Task: estimate the DFT-PBEsol result for PtCoGeSi (P21).
Answer: density of states N(E) averaged over approximately EF ± 0.2 eV 0.377 states/eV per atom

Q: What does DFT-PBE give for a (1 0 0)-oriented ScGaO3 surface (C2/m) (film thickness 12.7 Å)?
A: The surface energy is 0.51 J m⁻².

Task: estimate the HSE06@PBE result for phenacite-type Ge3N4.
Answer: calculated Eg 3.60 eV

Task: estimate the r²SCAN+rVV10 result for Zr3STe5 (P3m1).
Answer: density of states N(E) averaged over approximately EF ± 0.4 eV 0.250 states/eV per atom

Q: What does DFT-PBEsol give for a (1 1 0)-oriented ordered Hf0.5Ti0.5Si2 surface (F222) (film thickness 8.5 Å) (remark: doubtful: it includes the strain energy of another functional's geometry)?
A: The surface energy is 2.35 J m⁻².

Task: estimate the PET-OMat-S (machine-learned potential) result for Ni substituting for Si in WGeSi (P4/nmm) (1 in 8).
Answer: substitution energy E_sub 1.36 eV

Q: What does DFT (LDA) give for CdZnSe2 (P3m1)?
A: The lattice parameter along the a axis is 4.072 Å, the lattice parameter c is 6.755 Å, the theoretical density is 5.748 g/cm3, the mean nearest-neighbour (NN) spacing is 2.461 Å and the average distance between Cd and its 4 nearest neighbours is 2.571 Å.

Q: What does PBE+SOC give for the (11-20) surface of wurtzite AlAs (P63mc) (10.0 Å film)?
A: The EA is 3.89 eV.
In experiments on AlAs (zincblende, F-43m), the electron affinity is 3.5 eV (298 K).

Q: What does DFT-r2SCAN give for the (100) surface of Sr4As2O (I4/mmm) (4.9 Å film)?
A: The EA is 1.80 eV.

Q: What does PET-MAD-S 1.6 (machine-learned potential) give for NbTa5N6 (P-62m)?
A: The C44 is 187.2 GPa, the polycrystalline Poisson's ratio ν (Hill average) is 0.234, the speed of sound (longitudinal, polycrystalline) is 6.280 km/s, the polycrystalline shear wave velocity is 3.703 km/s and the θD from elastic constants is 542.2 K.

Q: What does HSE03 give for a 2D sheet of GeSe (biaxially strained in-plane by -1%) (remark: doubtful)?
A: The ionization energy is 5.97 eV.

Q: What does DFT-PBE give for a (1 1 0)-oriented B2 RuTi surface (Pm-3m) (film thickness 6.5 Å)?
A: The surface energy is 2.59 J m⁻².

Task: estimate the DFT-PBEsol result for a 2D sheet of MgSnO2.
Answer: lattice parameter along the a axis 3.897 Å, mean nearest-neighbour (NN) spacing 2.046 Å, z_max − z_min of the atomic positions 1.463 Å and average distance between Mg and its 4 nearest neighbours 1.981 Å

Task: estimate the PBEsol+D3(BJ) result for HgSr (R-3m).
Answer: density of states N(E) averaged over approximately EF ± 0.4 eV 0.621 states/eV per atom

Q: What does DFT-HSE06 give for ilmenite NbLiO3?
A: The calculated Eg is 5.51 eV.
In the lab, NbLiO3 (ferroelectric, R3c) shows an optical gap of 3.78 eV (direct, optical absorption).

Q: What does rVV10 give for a (10-10)-oriented GaTi2 surface (P63/mmc) (film thickness 15.5 Å) (remark: doubtful: it includes the strain energy of another functional's geometry)?
A: The surface energy is 2.23 J m⁻².

Task: estimate the PET-MAD-S 1.6 (machine-learned potential) result for the (100) surface of AgCu2Sn (Pmmn) (4.4 Å film).
Answer: surface energy 0.90 J m⁻²

Q: What does HSE06@PBE give for a 2D sheet of Sb2SSeTe (Pm) (1L)?
A: The calculated lowest direct band-gap energy E_dir is 1.383 eV.

Q: What does DFT-PBE give for ordered Sn0.5Ge0.25Si0.25 (R3m)?
A: The B0 is 50 GPa.

Task: estimate the DFT-HSE06 result for a (0 0 1)-oriented B1 PbS surface (film thickness 14.9 Å).
Answer: ionization energy 4.65 eV
In the lab, PbS (Fm-3m) shows an ionisation energy of 5 eV (photoemission threshold).

Q: What does HSE06@PBE give for a 2D sheet of AgNO2 (Imm2) (3-layer)?
A: The ionization energy is 7.40 eV.

Q: What does PET-OMat-S (machine-learned potential) give for substitutional S on the Te site (S_Te) in C2As2Te (P-3m1) (1-in-7 replacement) (remark: doubtful: it includes the strain energy of another functional's geometry)?
A: The substitution energy E_sub is -0.24 eV.

Task: estimate the Stillinger-Weber (force field) result for ordered CdTe0.25S0.75 (P-43m).
Answer: Hill shear modulus 33.65 GPa, Hill-averaged Young's modulus 84.05 GPa, mixing energy relative to CdTe and CdS in the F-43m structure 33.92 meV atom⁻¹, polycrystalline Poisson's ratio ν (Hill average) 0.249, speed of sound (longitudinal, polycrystalline) 4.406 km/s and polycrystalline shear wave velocity 2.548 km/s

Q: What does PBE0@PBE give for a sheet of ZrSn2S3Se3 (Cm) (1 layer) (remark: doubtful)?
A: The ionization energy is 6.77 eV.

Task: estimate the PBE0@PBE result for a (0 1 0)-oriented orthorhombic BaCl2 surface (film thickness 7.0 Å).
Answer: EA 1.17 eV

Task: estimate the DFT-PBEsol result for a neutral missing H atom (v_H) in MgKH3 (Pm-3m) (40-atom host supercell).
Answer: largest on-site spin moment 0.017 μB

Q: What does DFT-r2SCAN give for a 2D sheet of rhombohedral MoS2 (2-layer) (remark: doubtful)?
A: The ionization energy is 5.54 eV.
As measured, MoS2 (2H monolayer, P63/mmc) has an ionisation energy of 6.02 eV (monolayer, UPS).

Q: What does DFT-PBEsol give for Ge substituting for Ga (next to 4 Bi) in InGa2SbBi2 (P3m1) (1 in 8)?
A: The substitution energy E_sub is 0.58 eV.

Q: What does optB88-vdW give for NbZrCN (P4/mmm)?
A: The density of states N(E) averaged over approximately EF ± 0.4 eV is 0.387 states/eV per atom.

Task: estimate the r²SCAN+D3(BJ) result for substitutional Sc on the Mo site (Sc_Mo) (next to 4 S and 2 Te) in ordered MoTe0.75S1.25 (Cm) (doped with 25% scandium).
Answer: lattice parameter along the a axis 26.75 Å, lattice parameter b 3.299 Å, lattice parameter c 5.897 Å, doped-site bond distance d_avg, averaged over the 6 nearest neighbours 2.653 Å and relative change in mean atomic volume 3.475 %

Task: estimate the DFT (LDA) result for Zr2SnGeSi2N8 (Pm) (remark: doubtful).
Answer: directionally averaged hole effective mass (harmonic mean) 1.622 m_e

Q: What does DFT (LDA) give for a (0 0 1)-oriented ordered Zr0.5Ti0.5O2 surface (P2/c) (film thickness 10.3 Å)?
A: The calculated lowest direct band-gap energy E_dir is 2.206 eV.
In experiments on bulk Zr0.5Ti0.5O2 (alloy, Pbcn), the band gap is 3.65 eV (diffuse reflectance at room temperature).